Calculated properties

* Sr3Te2S in P-3m1: r2SCAN+rVV10 formation energy -2.2 eV per atom
* In₅Bi₂ intermetallic in C2/m, #12: r2SCAN+rVV10 states at Fermi level with spin-orbit coupling 0.48 per eV per atom
* magnesium tantalate in Pmn2₁, #31: r2SCAN shifted to the HSE06 gap refractive index at 589 nm (along a) 2.17, refractive index at 589 nm (along b) 2.19, refractive index at 589 nm (along c) 2.11; vs experiment: MgTa2O6 (P42/mnm): refractive index = 2.07 (in the basal plane, direct focusing in a polarizing microscope), refractive index = 2.18 (along c, direct focusing in a polarizing microscope)
* rubidium mercury aluminum fluoride (RbHgAlF₆) in P312, #149: r2SCAN electron effective mass 0.89 electron masses
* CaBeF4 in I41/amd: r2SCAN hole mass (in the ab plane) 5.4 m_e, hole mass (along c) 11 m_e
* Ca₂Ga₂S₃Se₂ in P3̄m1, #164: r2SCAN+rVV10 quadrupole coupling size (Ga) 30.7 MHz, highest NQR line (Ga) 15.3 MHz, field gradient Vzz (Se) -19.9 ×10²¹ V/m², field gradient's asymmetry (Se) 0.00
* Ca₈Pd₃Au₂ intermetallic in Cmmm, #65: r2SCAN volume 27 Å³ per atom
* LaO₆RhTe in P3̄1c, #163: GW (G0W0 from r2SCAN) computed least direct gap 4.08 eV, quasiparticle weight at valence top 0.74, quasiparticle weight at conduction bottom 0.80, computed band gap with spin-orbit coupling 3.94 eV, computed least direct gap with spin-orbit coupling 4.04 eV
* LaNi2As2 in P4/nmm: r2SCAN band centre from the Fermi level (filled shells, As 4s) -11.64 eV, electrons per atom (filled shells, As 4p) 3.6, band centre from the Fermi level (filled shells, As 4p) -4.05 eV
* Ag2NpBr5 in P1: r2SCAN+rVV10 shifted to the HSE06 gap refractive index at 589 nm (at 50° from a) 2.07, refractive index at 589 nm (at 18° from c) 2.08, refractive index at 589 nm (at 26° from b) 2.13
* magnesium ruthenium platinum silicide (Mg₄RuPtSi₂) in P6̄m2, #187: r2SCAN volume 17 Å³ per atom
* β-SeTi₂: r2SCAN states at the Fermi level 0.70 per eV per atom
* Na2HgSnCl6 in R3: r2SCAN+rVV10 formation energy -1.4 eV per atom
* NbNiAu intermetallic in C2/m, #12: r2SCAN absorption of a small sphere in water (400 to 700 nm) 11 μm²/μm³, absorption of a small sphere in water (700 to 1350 nm) 4.1 μm²/μm³
* BYF in P4/mmm, #123: HSE06 computed band gap 8.4 eV
* Cu3FeS4 in P-43m: HSE06 computed band gap 0.0 eV
* niobium cobalt carbide (Nb₃CoC) in Cmcm, #63: r2SCAN with spin–orbit coupling orbital moments (spins along a, Co) 0.063 μB, orbital moments (spins along b, Co) 0.064 μB
* barium silver phosphide (Ba₂AgP) in R3m, #160: r2SCAN+rVV10 electron effective mass 0.46 electron masses
* manganese cobalt silicide (MnCo₃Si₄) in R3, #146: r2SCAN nearest neighbours (Mn–Si) 2.25 Å, nearest neighbours (Co–Si) 2.28 Å
* Ca3Pt9SiB2 in P-3m1: r2SCAN interband ε2 (3 eV) 11, interband ε2 (5 eV) 5.7
* barium gadolinium nickel oxide (BaGd₂NiO₅) in Immm, #71: r2SCAN+U mean spins with what they induce (Gd) 7 μB, mean spins with what they induce (Ni) 2 μB
* tantalum tungsten carbide (TaWC) in P3m1, #156: r2SCAN reflectance (450 nm) 47 %, reflectance (550 nm) 51 %, reflectance (633 nm) 53 %, reflectance (650 nm) 53 %
* chromium titanium telluride (CrTiTe₄) in P2/m, #10: r2SCAN+rVV10 electrons per atom (filled shells, Cr 3d) 4.9, band centre from the Fermi level (filled shells, Cr 3d) -1.88 eV, electrons per atom (filled shells, Ti 3d) 2.8, band centre from the Fermi level (filled shells, Ti 3d) -2.11 eV, electrons per atom (filled shells, Te 5s) 1.8, band centre from the Fermi level (filled shells, Te 5s) -10.85 eV
* cesium strontium uranium selenide (Cs₂Sr₂USe₆) in C2/m, #12: r2SCAN+rVV10 quadrupole coupling size (Sr) 17.7 MHz, highest NQR line (Sr) 2.94 MHz, field gradient Vzz (U) 1.11 ×10²¹ V/m², field gradient's asymmetry (U) 0.61
* Cr₂O₉P₂Zn in Pnma, #62: HSE06 computed band gap 3.9 eV
* Li₂Ni₃O₈Sb in R3̄, #148: r2SCAN+U nearest neighbours (Ni–O) 1.90 Å, nearest neighbours (Li–O) 1.94 Å, nearest neighbours (Sb–O) 1.99 Å
* ScPd₉Ga₂ intermetallic in P4/mmm, #123: r2SCAN bulk modulus 170 GPa
* C8H18N2O12Se2V2 in P-1: r2SCAN+U+rVV10 shifted to the HSE06 gap refractive index at 589 nm (at 35° from a) 1.66, refractive index at 589 nm (at 48° from c) 1.70, refractive index at 589 nm (at 43° from c) 1.80
* Mg2CdTeSe2 in Cmc21: r2SCAN+rVV10 bulk over shear modulus 3.18, longitudinal sound speed 3.96 km/s, transverse sound speed 1.86 km/s, mean sound speed 2.10 km/s, Debye temperature 204 K, minimum lattice thermal conductivity 0.45 W/(m K)
* zinc manganese telluride (Zn₄MnTe₅) in P3m1, #156: r2SCAN+rVV10 formation energy -0.5 eV per atom
* C₂₀H₂₃N₃O₇ in P1, #1: HSE06 computed band gap 2.9 eV
* europium rhenium oxide (Eu₃Re₂O₁₀) in C2/m, #12: r2SCAN computed band gap 0.0 eV